DFT results

According to r2SCAN, hexagonal iron monogermanide (+1.6% uniaxial strain parallel to [11-20]) has a magnetic moment of 1.12 μB/atom. Experiment gives unstrained FeGe (B20, P213) a saturation moment per atom of 0.5 μB (bulk, field-saturated helimagnet).
At the r2SCAN level, γ-Nb4N3 (I4/mmm) (+6.75% shear, axes [001] and [100]) shows a density of states within about 0.2 eV of the Fermi energy of 0.350 states/eV per atom, an energy difference ΔE with respect to the unstrained lattice of 18.06 meV atom⁻¹ and a stress in shear of 7.126 GPa.
At the PBEsol level, Sn3NbN (Pm-3m) shows a lowest zone-center optical phonon frequency (negative if imaginary) of -35.12 cm⁻¹.
At the HSE06 level, rhombohedral As2STe2 (R-3m) (lattice fixed to that of Sc2STe2) shows a calculated lowest direct band-gap energy E_dir of 1.069 eV.
According to r2SCAN+D3(BJ), monoclinic auric fluoride (C2/m) has a calculated band gap of 1.79 eV.
According to HSE06, trigonal Pb6SSe4Te (P3m1) has a calculated band gap of 0.85 eV.
According to OFR2, monoclinic C6H3F3 (C2/c) has a calculated band gap of 4.53 eV.
At the PET-OMat-S (machine-learned potential) level, NiRhCu6 (P4/mmm) shows a formation energy per atom of 0.03 eV/atom.
At the r2SCAN level, monoclinic In5BP4Sb2 (Cm) shows a density of states within about 0.4 eV of the Fermi energy of 0.079 states/eV per atom.
According to MACE-MPA-0 (machine-learned potential), orthorhombic BaCa2Pb (Cmcm) (remark: doubtful: it relaxed to a cell whose proportions differ from the given one's by over 8%) has an atomic volume of 40.9 A^3/atom.
At the MN15 level, β-NaFeO2-type magnesium silicon nitride shows a calculated lowest direct band-gap energy E_dir of 7.725 eV and a 50th-percentile optical transition energy of 12.62 eV. In the lab, MgSiN2 (Pna21) shows a smallest direct gap of 6.35 eV (film, optical transmittance).
At the r2SCAN+rVV10 level, rhombohedral NbBSe (R-3m) shows an atomic volume of 15.1 A^3/atom.
At the HSE06 level, monoclinic ordered In0.4Ga0.6P0.8As0.2 (Cm) (+1% uniaxial strain parallel to [100]) shows an atomic volume of 22.9 A^3/atom.
At the SevenNet-l3i5 (machine-learned potential) level, CdTaNi2 (P4/mmm) shows an atomic volume of 15.2 A^3/atom.
According to PBEsol, monoclinic Pd5NiGe4 (Pm) (uniaxial strain ∥ [100]: +1.5%, transverse dimensions constant) has a density of states within about 0.2 eV of the Fermi energy of 0.218 states/eV per atom, an energy difference ΔE with respect to the unstrained lattice of 1.911 meV atom⁻¹ and a σ_uniaxial (tensile > 0) of 2.700 GPa.
According to PBEsol, orthorhombic ordered Cs2PdTe1.5Se0.5 (Cmc2_1) (Cm ordered phase, 50% dissimilar pairs) has a static dielectric constant ε0 of 11.5.